Calculated properties

ordered In0.5Ga0.5S (No. 187) by PBE+D3(BJ) => lattice constant a 3.730 Å, lattice constant c 15.86 Å, density 4.321 g/cm³, mean distance to the nearest neighbour 2.442 Å, shortest distance from S to its first shell of neighbours 2.382 Å, longest distance from S to its first shell of neighbours 2.501 Å
NaCl-type zirconium monoarsenide by LDA => lattice constant a 5.362 Å, density 7.160 g/cm³, mean distance to the nearest neighbour 2.681 Å [experiment: a = 5.434 Å (B1)]
ordered Mg0.75Cd0.25F2 (No. 65) by PBEsol => lattice constant a 6.696 Å, lattice constant b 6.779 Å, lattice constant c 6.360 Å, density 3.880 g/cm³, mean distance to the nearest neighbour 2.016 Å, shortest distance from Mg to its first shell of neighbours 1.977 Å
Hg2VO4 (Fd-3m) by PBE+U => lattice constant a 9.428 Å
Ba2 Nb1 O6 Ru1 (No. 123), biaxial ε∥ = +0.8%, (110) plane by PBE => lattice constant a 4.104 Å, lattice constant c 8.160 Å, density 6.823 g/cm³, mean distance to the nearest neighbour 2.180 Å, shortest distance from O to its first shell of neighbours 1.981 Å, longest distance from O to its first shell of neighbours 2.099 Å
RhAl2 (Fm-3m) by PBEsol => lattice constant a 5.819 Å, density 5.288 g/cm³, mean distance to the nearest neighbour 2.520 Å
LaSc2RuO6 (R3) by PBEsol => lattice constant a 5.444 Å, lattice constant c 14.44 Å, density 5.722 g/cm³, mean distance to the nearest neighbour 2.061 Å, shortest distance from Ru to its first shell of neighbours 2.028 Å, longest distance from Ru to its first shell of neighbours 2.148 Å
Fe1 Ni6 Pt1 (No. 123), biaxial ε∥ = +1%, (110) plane by PBEsol => lattice constant a 3.555 Å, lattice constant c 7.143 Å, density 11.09 g/cm³, mean distance to the nearest neighbour 2.473 Å, shortest distance from Ni to its first shell of neighbours 2.466 Å, longest distance from Ni to its first shell of neighbours 2.574 Å
Sc5In2N7 (I4/mmm), at 9 GPa by PBEsol => lattice constant a 3.153 Å, lattice constant c 31.43 Å, density 5.874 g/cm³, mean distance to the nearest neighbour 2.203 Å, shortest distance from In to its first shell of neighbours 2.229 Å, longest distance from In to its first shell of neighbours 2.307 Å
Ge2Si (Imm2), at 2 GPa by PBEsol => lattice constant a 3.921 Å, lattice constant b 11.74 Å, lattice constant c 5.527 Å, density 4.525 g/cm³, mean distance to the nearest neighbour 2.386 Å, shortest distance from Ge to its first shell of neighbours 2.378 Å
Hg2 Te3 Zn1 (No. 5) by PBE => lattice constant a 7.517 Å, lattice constant b 4.918 Å, lattice constant c 10.37 Å, density 7.384 g/cm³, mean distance to the nearest neighbour 2.710 Å, β of the conventional cell 94.33 °
rock-salt europium(II) oxide by PBE => lattice constant a 5.057 Å, density 8.628 g/cm³, mean distance to the nearest neighbour 2.528 Å, shortest distance from Eu to its first shell of neighbours 2.528 Å, longest distance from Eu to its first shell of neighbours 2.528 Å [experiment: a = 5.144 Å (diffraction), density 8.21 g/cm³]
Ga3 O4 (No. 227) by PBE => lattice constant a 8.612 Å, density 5.681 g/cm³, mean distance to the nearest neighbour 2.051 Å
Au1 Cs1 Te1 (No. 51), biaxial ε∥ = -1.2%, (001) plane by PBEsol => lattice constant a 5.853 Å, lattice constant b 5.324 Å, lattice constant c 7.333 Å, density 6.649 g/cm³, mean distance to the nearest neighbour 2.980 Å, shortest distance from Au to its first shell of neighbours 2.616 Å [experiment: Au1 Cs1 Te1 (Pmma): a = 6.211, b = 5.327, c = 7.172 Å (diffraction, on the paper's own axes)]
N3 Nb1 Ta2 (No. 38) by PBEsol => lattice constant a 2.867 Å, lattice constant b 2.928 Å, lattice constant c 15.21 Å, density 12.92 g/cm³, mean distance to the nearest neighbour 2.209 Å
In2Al4NSb5 (P3m1), at 1.5 GPa by PBEsol => lattice constant a 4.220 Å, lattice constant c 20.90 Å, density 4.948 g/cm³, mean distance to the nearest neighbour 2.497 Å, shortest distance from Al to its first shell of neighbours 1.846 Å, longest distance from Al to its first shell of neighbours 2.653 Å
Fe2 Si2 Y1 (No. 139), biaxial ε∥ = +1%, (001) plane by PBEsol => lattice constant a 3.958 Å, lattice constant c 9.396 Å, density 5.793 g/cm³, mean distance to the nearest neighbour 2.420 Å, shortest distance from Fe to its first shell of neighbours 2.258 Å, longest distance from Fe to its first shell of neighbours 2.258 Å [experiment: unstrained Fe2 Si2 Y1 (I4/mmm): a = 3.923, c = 9.951 Å (powder X-ray diffraction)]
Hf2 Nb1 (No. 164) by PBE => lattice constant a 3.216 Å, lattice constant c 14.25 Å, density 11.71 g/cm³, mean distance to the nearest neighbour 2.940 Å, shortest distance from Hf to its first shell of neighbours 2.982 Å, longest distance from Hf to its first shell of neighbours 3.216 Å
Hf1 Nb1 (No. 166) by PBE => lattice constant a 3.078 Å, lattice constant c 14.91 Å, density 11.05 g/cm³, mean distance to the nearest neighbour 3.055 Å, shortest distance from Nb to another atom 3.055 Å
WMoO6 (Cmm2), +1.5% uniaxial strain along [001] by r2SCAN => lattice constant a 10.67 Å, lattice constant b 10.69 Å, lattice constant c 3.971 Å, density 5.510 g/cm³, mean distance to the nearest neighbour 1.773 Å, shortest distance from Mo to its first shell of neighbours 1.719 Å
Co5 Ga4 Ho1 Mn4 (No. 140) by PBE => lattice constant a 8.109 Å, lattice constant c 11.69 Å
MoReSn2S8 (P3m1), +3% biaxial strain in the (0001) plane by PBE+D3(BJ) => lattice constant a 3.495 Å, lattice constant c 23.30 Å, density 5.230 g/cm³, mean distance to the nearest neighbour 2.530 Å, shortest distance from Re to its first shell of neighbours 2.447 Å, longest distance from Re to its first shell of neighbours 2.448 Å
ordered AlP0.5As0.5 (No. 8), 6 GPa by PBEsol => lattice constant a 12.79 Å, lattice constant b 3.863 Å, lattice constant c 6.681 Å, density 3.267 g/cm³, mean distance to the nearest neighbour 2.343 Å, shortest distance from As to its first shell of neighbours 2.394 Å
Ge1 Se2 Sn2 Te4, 2D sheet by r2SCAN => lattice constant a 3.860 Å, lattice constant b 20.86 Å, mean distance to the nearest neighbour 2.766 Å, height between the outermost atoms 3.588 Å